First-principles data

Calculations on Sn3GeSi2N8 (space group Pm) with RPBE (remark: doubtful) yield a hole eff. mass (directional harmonic avg.) of 1.614 m_e.
Calculations on wurtzite AlN with DFT-LDA (remark: without LO-TO splitting) yield a highest optical phonon frequency at Γ of 736 cm⁻¹. Measurements on AlN (F-43m) find a highest zone-centre phonon of 646 cm⁻¹ (film, infrared spectroscopic ellipsometry).
Calculations on GaInN2 (space group P3m1, no. 156) (sheared by +2.4% between the [0001] and [1-100] axes) with DFT-LDA (remark: without LO-TO splitting) yield a highest optical phonon frequency at Γ of 668 cm⁻¹.
With SevenNet-0+D3(BJ) (machine-learned potential), we obtain for Zr2SrBaO6 (space group Amm2, no. 38) a V/N of 15 Å3/atom.
With GGA-PBEsol, we obtain for Hg2SSe (space group P-4m2, no. 115) (+1% [001] uniaxial strain) a lattice constant a of 4.235 Å, a unit cell dimension c of 6.081 Å, a ρ of 7.799 g/cc, an average distance from each atom to its closest neighbor of 2.586 Å, a shortest center-to-vertex distance in the Se coordination polyhedron of 2.651 Å and a longest Se–X distance (X = first-shell neighbor) of 2.651 Å.
Calculations on SnSiO4 (space group P-3m1, no. 164) with GGA-PBE (remark: doubtful) yield a heat of formation of -1.8 eV/atom.
With PET-OMAD-S (machine-learned potential), we obtain for CsGeClI2 (space group Pmmm, no. 47) a GH of 10.46 GPa, a Young's modulus (Voigt–Reuss–Hill average) of 26.86 GPa, a VRH Poisson's ratio of 0.284, a longitudinal sound speed in the polycrystalline material of 2.758 km/s, a transverse elastic wave velocity in the polycrystal of 1.514 km/s and a Debye temperature from elastic constants of 152.2 K.
Calculations on ZnCdTe2 (space group I-42d, no. 122) with GGA-PBE yield a computed bandgap of 0.8 eV.
Calculations on AlGa3P3As (space group R3m, no. 160) (ε_biax = +2% in the (0001) plane) with GFN1-xTB (tight binding) yield a V/N of 23 Å3/atom.
Calculations on FeNd2O4 (space group I4/mmm, no. 139) with r²SCAN (remark: doubtful) yield an electronic density of states near the Fermi level (within about 0.2 eV) of 0.623 states/eV per atom and a DOS spin polarization near EF of 42.42 %.
Calculations on CsTe2O6 (space group Fd-3m, no. 227) (fixed CsSe2O6 cell) with r²SCAN yield an electronic density of states near the Fermi level (within about 0.4 eV) of 0.086 states/eV per atom.
With GGA-PBEsol, we obtain for TiPdSi2 (space group Pmn21) (+3% uniaxial strain along [100]) a computed bandgap of 0.0 eV.
With GGA-PBEsol, we obtain for ZnSiN2 (space group P3m1) a Debye temperature from elastic constants of 671.4 K.
With GW (G0W0 from PBE), we obtain for ferroselite (FeSe2) (ε_biax = +2% in the (010) plane) a computed bandgap of 0.5 eV. Measurements on unstrained FeSe2 (orthorhombic, Pnnm) find a band gap of 1.0 eV.
Calculations on Sn2ZnCdO6 (space group R3, no. 146) with GGA-PBE (remark: without LO-TO splitting) yield a highest optical phonon frequency at Γ of 580 cm⁻¹.
With PET-OMAD-S (machine-learned potential), we obtain for Ga6P5As (space group Cm, no. 8) a GH of 43.97 GPa, a Young's modulus (Voigt–Reuss–Hill average) of 110.5 GPa, a VRH Poisson's ratio of 0.256, an estimated Vickers hardness (empirical correlation) of 6.640 GPa, a longitudinal sound speed in the polycrystalline material of 5.538 km/s and a transverse elastic wave velocity in the polycrystal of 3.171 km/s.
With GGA-PBE, we obtain for AlB2-type VB2 (space group P6/mmm, no. 191) an electronic density of states near the Fermi level (within about 0.2 eV) of 0.418 states/eV per atom, an average electron speed at the Fermi level of 4.781 10⁵ m/s, a directionally averaged bare plasma frequency of 5.971 eV, a ħω_p,ab of 5.674 eV, a Drude ħω_p (c-axis component) of 6.523 eV and a mean ρ0 × λ over crystal directions of 7.209 10⁻¹⁶ Ω m².
Calculations on Cd2SiMoO7 (space group Cm, no. 8) (under uniaxial strain of -3% in the [010] direction, other dimensions fixed) with GGA-PBEsol yield a computed direct gap Eg,dir of 2.435 eV.
With non-SCC DFTB (tight binding), we obtain for rutile-type SiO2 (P = 6 GPa) a V/N of 7 Å3/atom. Experimentally, SiO2 (P42/mnm) at ambient pressure has a volume of 7.76 Å³/atom (diffraction).
With vdW-DF-cx, we obtain for θ-Ga2Cu (ε_biax = -1.5% in the (001) plane) an electronic density of states near the Fermi level (within about 0.2 eV) of 0.260 states/eV per atom, an average electron speed at the Fermi level of 11.11 10⁵ m/s, an energy difference ΔE with respect to the unstrained lattice of 3.982 meV per atom and a direction-averaged in-plane stress σip (positive for tension) of -2.689 GPa.
Calculations on ZrTiS2Se2 (space group P3m1, no. 156) with r²SCAN (remark: doubtful: it includes the strain energy of another functional's geometry) yield a heat of formation of -1.5 eV/atom.
With MACE-MPA-0 (machine-learned potential), we obtain for AlAgAu2Li4 (space group R-3m, no. 166) a heat of formation of -0.4 eV/atom.
With r²SCAN, we obtain for CuSn3 (space group C2/m) an electronic density of states near the Fermi level (within about 0.2 eV) of 0.403 states/eV per atom.
With HSE06@PBE, we obtain for wurtzite GaN (space group P6_3mc, no. 186) (ε_biax = +1.5% in the (11-20) plane) a computed direct gap Eg,dir of 2.659 eV. Experimentally, unstrained GaN (hexagonal, P63mc) has a band gap of 3.44 eV (298 K).
Calculations on GeSi4C4Sn (space group Imm2, no. 44) (ε_biax = -1.5% in the (001) plane) with GGA-PBEsol yield a direction-averaged in-plane stress σip (positive for tension) of -4.422 GPa.
With HSE06@PBE, we obtain for SnHfSr2O6 (space group I4/m, no. 87) (+1% [110] uniaxial strain) a computed direct gap Eg,dir of 6.293 eV.
Calculations on WTiO4 (space group I-4m2, no. 119) (ε_biax = -2.25% in the (001) plane) with r2SCAN+rVV10 yield an electronic density of states near the Fermi level (within about 0.2 eV) of 0.247 states/eV per atom.
Calculations on In2AlP3 (space group P3m1) with PET-OMAD-S+D3(BJ) (machine-learned potential) yield a GH of 32.87 GPa, a Young's modulus (Voigt–Reuss–Hill average) of 85.97 GPa, an elastic tensor component C11 of 124.8 GPa, an elastic tensor component C12 of 52.54 GPa, an elastic tensor component C13 of 44.32 GPa and an elastic tensor component C33 of 138.3 GPa.
With r²SCAN, we obtain for InRh2La2 (space group P4/mbm, no. 127) (fixed La2Rh2Cd cell) an average distance from each atom to its closest neighbor of 2.907 Å and an average of the 4 shortest interatomic distances from the In site of 3.008 Å.
With PBE+D3(BJ), we obtain for GeSe2 (space group Ibam, no. 72) an effective mass of electrons of 0.42 m_e.
With WC, we obtain for W3Pt (space group Pm-3m) an electronic density of states near the Fermi level (within about 0.2 eV) of 0.743 states/eV per atom and an average electron speed at the Fermi level of 6.337 10⁵ m/s.
With MACE-MPA-0 (machine-learned potential), we obtain for TiZrMg2O6 (space group I4/m, no. 87) a V/N of 12 Å3/atom.